| Crystal | Space group | System | Method | Remark | Result | experiment |
|---|---|---|---|---|---|---|
| SnGa₂Te₄ | - | freestanding sheet | GGA-PBEsol | - | density of states N(E) averaged over approximately EF ± 0.2 eV 0.302 states/eV per atom | - |
| P₃Sb | Pm | - | GGA-PBEsol | - | formation enthalpy 0.10 eV/atom | - |
| EuSr₃Ta₂O₉ | P-3m1 | - | PBE+U | - | unit-cell edge length a 5.832 angstrom; cell parameter along the c axis 7.977 angstrom | - |
| W₆Mo | R-3 | (0001) in-plane biaxial strain of +3% | r²SCAN | - | atomic volume 16.6 Å3/atom | - |
| Sr₂TiSnO₆ | I4/m | uniaxial strain ∥ [100]: +1.6%, transverse dimensions constant | GGA-PBEsol | - | E_strained − E_unstrained 2.689 meV/atom; uniaxial stress (+ tensile, − compressive) 4.270 GPa | - |
| NaCl-type gallium nitride | - | -4.5% biaxial strain in (001), no Poisson relaxation | PW91 | - | calculated bandgap energy 0.73 eV | unstrained GaN (wurtzite, P63mc): band gap = 3.39 eV (298 K) |
| InI (indium(I) iodide) | Cmcm | - | HSE06@PBE | - | calculated smallest valence-to-conduction band gap at the same k-point 1.816 eV | - |
| Sn₄C₃Ge | P-4m2 | - | PBE+D3(BJ) | - | formation enthalpy 0.84 eV/atom | - |
| WReS₄ | P-6m2 | at 1.5 GPa | rev-vdW-DF2 | - | density of states N(E) averaged over approximately EF ± 0.2 eV 0.592 states/eV per atom; max. atomic spin moment ms 0.001 μ_B | - |
| FeSi (iron monosilicide) | Pm-3m | - | DFT-LDA | - | Fermi velocity averaged over the Fermi surface 2.505 10⁵ m/s | - |
| Ni₄GeS₈ | F-43m | - | PET-OMat-S (machine-learned potential) | without LO-TO splitting | maximum zone-center phonon frequency (no LO-TO splitting) 322 cm^-1 | - |
| cubic perovskite silver tantalate | - | - | GGA-PBEsol | without LO-TO splitting | maximum zone-center phonon frequency (no LO-TO splitting) 562 cm^-1 | - |
| WSb₂ | C2/m | - | PBE+SOC | - | density of states N(E) averaged over approximately EF ± 0.4 eV 0.455 states/eV per atom | - |
| H₂TaNbO₆ | R-3 | - | SevenNet-l3i5 (machine-learned potential) | without LO-TO splitting | maximum zone-center phonon frequency (no LO-TO splitting) 1302 cm^-1 | - |
| TiRuNi2Si8 | P2/m | - | PET-OMat-S (machine-learned potential) | - | K0 137 GPa | - |
| spinel Sc₂MnSe₄ | - | uniaxial strain ε = -4.5% along [001] | GGA-PBEsol | - | atomic volume 23.3 Å3/atom | - |
| TaTi₃Si₃Ge | Pm | - | optB88-vdW | - | atomic volume 15.6 Å3/atom | - |
| hexagonal lanthana | P-3m1 | - | CHGNet 0.3.0 (machine-learned potential) | - | K0 114 GPa | bulk modulus = 102 GPa (powder, high-pressure X-ray diffraction) |
| HfZr2N3 | P-3m1 | +1.2% uniaxial strain along [11-20] | WC | - | density of states N(E) averaged over approximately EF ± 0.4 eV 0.322 states/eV per atom | - |
| La₂MnGa₁₀ | I4/mmm | - | GGA-PBE | - | unit-cell edge length a 4.343 angstrom; cell parameter along the c axis 27.48 angstrom | - |
| Li2PbNSb | P4/mmm | - | RPBE | - | atomic volume 19.4 Å3/atom | - |
| Mg₂YVO₆ | Cc | - | r²SCAN+rVV10 | doubtful: it includes the strain energy of another functional's geometry | formation enthalpy -2.99 eV/atom | - |
| HgZnS2 | P-3m1 | - | r²SCAN+D3(BJ) | - | hole effective mass mh* harmonically averaged over directions 0.249 m0 | - |
| MnZn | Pm-3m | +2% biaxial strain in the (110) plane | PET-OMat-S (machine-learned potential) | - | atomic volume 14.1 Å3/atom | unstrained MnZn (Pm-3m): volume = 14.47 Å³/atom (diffraction) |
| AgNi | P4/mmm | uniaxial strain ε = -2.4% along [001] | GGA-PBEsol | - | unit-cell edge length a 2.723 angstrom; cell parameter along the c axis 3.613 angstrom; ρ_calc 10.32 g/cm³; mean NN distance 2.640 angstrom; shortest Ni–neighbor distance in the first coordination shell 2.640 angstrom; longest Ni–neighbour distance in the first coordination sphere 2.723 angstrom | - |
| half-Heusler TaRuSb | - | - | GGA-PBE | - | atomic volume 19.7 Å3/atom | - |
| CuO (cupric oxide) | P4₂/mmc | (001) in-plane biaxial strain of -2.25% | r²SCAN | - | density of states N(E) averaged over approximately EF ± 0.2 eV 0.554 states/eV per atom; Fermi velocity averaged over the Fermi surface 2.999 10⁵ m/s | - |
| Mo₃Co₂Al₆ | P-1 | - | GGA-PBE | - | magnetic moment per atom 0.00 Bohr magnetons per atom | - |
| simple cubic arsenic | - | - | WC | - | density of states N(E) averaged over approximately EF ± 0.2 eV 0.414 states/eV per atom | - |
| Re₂Si | I4/mmm | - | GGA-PBE | without LO-TO splitting | maximum zone-center phonon frequency (no LO-TO splitting) 329 cm^-1 | - |
| LaY₂ScO₆ | R3 | uniaxial strain ε = -1% along [11-20] | GGA-PBE | - | cell parameter along the c axis 14.85 angstrom; ρ_calc 5.267 g/cm³; mean NN distance 2.186 angstrom; shortest O–neighbor distance in the first coordination shell 2.101 angstrom; longest O–neighbour distance in the first coordination sphere 2.617 angstrom; average transverse strain 0.364 % | - |
| Li₆InAuS₄ | R-3 | - | GGA-PBEsol | - | ρ_calc 3.701 g/cm³; mean NN distance 2.377 angstrom; unit-cell edge length a 6.508 angstrom; cell parameter along the c axis 17.67 angstrom; average distance from the Li site to its 8 nearest neighbors 2.790 angstrom | - |